First-principles data

Task: estimate the rVV10 result for ReMo2TaSe8 [Pmm2].
Answer: DOS within ~0.4 eV of E<sub>F</sub> 0.470 states/eV per atom, spin polarisation in the vicinity of the Fermi level 2.34 % and max. atomic spin moment m<sub>s</sub> 0.139 Bohr magnetons

Task: estimate the MACE-MPA-0 (machine-learned potential) result for RhNi<sub>4</sub> [I4/mmm].
Answer: Voigt–Reuss–Hill shear modulus 100.0 GPa, E<sub>VRH</sub> 260.7 GPa, C11 360.2 GPa, C12 124.0 GPa, C13 179.4 GPa and C33 298.8 GPa

Q: What does r²SCANh give for tellurium substituting for sulfur in cinnabar (mercury sulfide) (1 in 12)?
A: The theoretical max. energy gap near E<sub>F</sub> is 2.055 eV and the theoretical electronic gap between occupied and empty levels is 2.055 eV.
As measured, undoped HgS (P3221) has a band gap of 2.0 eV.

Task: estimate the r2SCAN result for a (110) film of Zr<sub>2</sub>PdAl (about 11 Å thick, with In for the outermost Al).
Answer: vacuum work function 3.99 eV

Task: estimate the PBEsol result for a neutral missing niobium atom in aluminum niobate [F-43m] (24-atom cell).
Answer: total magnetization of the cell 5 Bohr magnetons and max. atomic spin moment m<sub>s</sub> 0.997 Bohr magnetons

Task: estimate the optB88-vdW result for the (100) surface of MgZrAg [P4/nmm] (11.5 Å film) (remark: doubtful: it includes the strain energy of another functional's geometry).
Answer: surface energy 1.51 J/m2

Q: What does HSE06 give for CdHgIn8Sb8Se2 [Cm]?
A: The theoretical bandgap energy is 0.24 eV.

Task: estimate the r²SCAN+D3(BJ) result for SrTl [Pm-3m].
Answer: DOS within ~0.2 eV of E<sub>F</sub> 0.514 states/eV per atom and average v<sub>F</sub> 8.768 10⁵ m/s